First-principles data

* indium gallium aluminum nitride (InGaAl3N5) in #160, (0001) in-plane biaxial strain of +1.5%: mBJ calculated E_gap 2.2 eV
* potassium sodium titanium fluoride (KNaTiF6) in #149, (10-10) in-plane biaxial strain of +3%: PET-OMat-S (machine-learned potential) cell volume per atom 18 Å^3/atom
* Ga5P3Sb2 in R3m: r2SCAN meta-GGA minimum optical phonon frequency ω_min at the Γ point (imaginary modes negative) 39.87 cm^-1
* AlB3N2As2 in #35: r2SCAN meta-GGA density 4.603 g cm⁻³, nearest-neighbor distance averaged over all atoms 1.765 Å, a-axis lattice constant 5.424 Å, cell length b 6.559 Å, unit-cell edge length c 4.812 Å, average distance from N to its 4 nearest neighbors 1.692 Å
* Ag5In in P-62m: DFT (PBEsol) density 10.46 g cm⁻³, nearest-neighbor distance averaged over all atoms 2.894 Å, a-axis lattice constant 5.023 Å, unit-cell edge length c 4.756 Å, mean distance d_avg of the 12 nearest atoms from the Ag site 2.903 Å
* hafnium aluminum boride (Hf3Al4B2) in #155: PET-OMat-S (machine-learned potential) G_VRH 73.08 GPa, E_VRH 185.1 GPa, Γ-point frequency of the computational cell's topmost phonon branch 614.9 cm^-1, ν_H 0.267, speed of sound (longitudinal, polycrystalline) 5.355 km s⁻¹, polycrystalline shear wave velocity 3.021 km s⁻¹
* La-Pd-Al compound LaPd2Al3 in #191: HSE06 hybrid DFT formation energy -1.0 eV/atom
* mercury zinc cadmium telluride (HgZn2CdTe4) in #6: DFT (PBEsol) formation energy -0.3 eV/atom
* Al2PSb in #160, (0001) in-plane biaxial strain of +1.2%: LC-ωPBE calculated E_gap 5.5 eV
* Be2AgGaSe4 in I-42m: r2SCAN meta-GGA (remark: without LO-TO splitting) maximum zone-center phonon frequency (no LO-TO splitting) 481 cm^-1
* Sr2Mg2Pt2Si3Ge in #5: WC formation energy -0.7 eV/atom
* MgZn3Se2Te2 in P3m1, -1.2% biaxial strain in the (0001) plane: HSE06 hybrid DFT a-axis lattice constant 4.175 Å, unit-cell edge length c 14.11 Å, density 4.939 g cm⁻³, nearest-neighbor distance averaged over all atoms 2.545 Å, shortest Te–neighbor distance in the first coordination shell 2.615 Å, largest Te–ligand distance in the first coordination shell 2.790 Å
* potassium barium scandium oxide (KBaSc2O6) in #123: DFT (PBEsol) θ_D from the mean sound velocity 432.2 K
* Cu-Pt-Ag-Al compound CuPtAgAl in #216: WC near-Fermi-level density of states (DOS, window half-width ≈ 0.2 eV) 0.310 states/eV per atom, average v_F 10.88 10⁵ m/s
* In3GaSe2S2 in #8: r²SCAN+D3(BJ) hole effective mass m_h* harmonically averaged over directions 0.429 m_0
* Zn2SiO4-III in #62: rigid-ion Morse (force field) cell volume per atom 12 Å^3/atom [measured: Zn2SiO4 (R-3): volume = 12.42 Å³/atom (diffraction)]